Calculated properties

TlPu2I6 [P-31m]; r2SCAN+rVV10; calculated E_g (with SOC) 0.20 eV
AuGeAs [C2, No. 5]; GW (G0W0 from HSE06); calculated E_g (with SOC) 0.46 eV
Rb₂TlHoF₆ [I4/m, No. 87]; HSE (remark: 4f levels left out); calculated E_g (with SOC) 5.86 eV; calculated min. direct gap (incl. SOC) 5.88 eV
K₃Tm₂BiTe₆ [C2/m, No. 12]; r2SCAN+rVV10 (remark: 4f levels left out); calculated E_g (with SOC) 1.56 eV; calculated min. direct gap (incl. SOC) 1.59 eV
Li₄Sc₃NpSe₈ [R3̄m, No. 166]; r²SCAN; calculated E_g (with SOC) 0.45 eV
ZnIrTeO6 [P-31c]; r²SCAN; calculated E_g (with SOC) 0.29 eV
Tl₃TbBi₂S₆ [C2/m, No. 12]; HSE (remark: 4f levels left out); calculated E_g (with SOC) 1.17 eV; calculated min. direct gap (incl. SOC) 1.59 eV
Li₂UCl₆ [P3̄1c, No. 163]; r2SCAN+rVV10; calculated E_g (with SOC) 0.78 eV
CsPbTmBr₆ [P312, No. 149]; HSE (remark: 4f levels left out); calculated E_g (with SOC) 3.95 eV; calculated min. direct gap (incl. SOC) 3.96 eV
TmBi₂O₄I [P4/mmm, No. 123]; HSE (remark: 4f levels left out); calculated E_g (with SOC) 1.79 eV; calculated min. direct gap (incl. SOC) 2.05 eV
Na₃Tm₂BiTe₆ [C2/m, No. 12]; HSE (remark: 4f levels left out); calculated E_g (with SOC) 1.83 eV; calculated min. direct gap (incl. SOC) 1.84 eV
Cd₂FeIrO₆ [P2₁/c, No. 14]; r2SCAN+U; calculated E_g (with SOC) 0.21 eV
MgIrBr6 [C2/m]; r2SCAN+rVV10; calculated E_g (with SOC) 0.37 eV
TlPbTmCl6 [P-31c]; HSE (remark: 4f levels left out); calculated E_g (with SOC) 4.24 eV; calculated min. direct gap (incl. SOC) 4.27 eV
Cs₂IrBrCl₅ [I4mm, No. 107]; r2SCAN+rVV10; calculated E_g (with SOC) 0.42 eV
Rb3Ac3PuS8 [R-3m]; r2SCAN+rVV10; calculated E_g (with SOC) 0.77 eV
pyrite-type PtP₂; GW (G0W0 from r2SCAN); calculated E_g (with SOC) 1.49 eV
Ba₄AgSbI₂ [P2/m, No. 10]; r2SCAN+rVV10; calculated E_g (with SOC) 0.00 eV
TiSi2-type RuAl₂; GW (G0W0 from HSE06); calculated E_g (with SOC) 0.54 eV; calculated min. direct gap (incl. SOC) 1.59 eV; vs observed: band gap = 0.3 eV (polycrystal, 95% dense, Arrhenius fit of resistivity above 500 K)
double perovskite Eu₂HoTaO₆; r²SCAN (remark: 4f levels left out); calculated E_g (with SOC) 0.30 eV
BiNiIrO₆ [P4₂nm, No. 102]; r2SCAN+U; calculated E_g (with SOC) 0.45 eV
TlPbDyBr₆ [P3̄1c, No. 163]; r2SCAN+rVV10 (remark: 4f levels left out); calculated E_g (with SOC) 3.14 eV; calculated min. direct gap (incl. SOC) 3.14 eV
RbHgPuTe₃ [P2₁/m, No. 11]; r2SCAN+rVV10; calculated E_g (with SOC) 0.21 eV
CsSr₂PuO₅ [Immm, No. 71]; r²SCAN; calculated E_g (with SOC) 1.11 eV